Simulation summary

r²SCAN+rVV10 run on cubic Ca6NZn2 (space group Fm-3m), using the Ca6Mg2N cell parameters (remark: doubtful) finished: DOS within ~0.2 eV of EF = 0.725 states/eV per atom
vdW-DF3-opt2 run on 2H-NbSe2 (space group P6_3/mmc) (remark: doubtful: a label or description may not fit the structure that was computed) finished: cell volume per atom = 22.0 Å3/atom [measured: volume = 21.44 Å³/atom (diffraction)]